DFT results

With optB86b-vdW, we obtain for NaOCN (R3m) a volume per atom of 14.1 Å3/atom. In experiments on it, the volume is 13.93 Å³/atom (diffraction).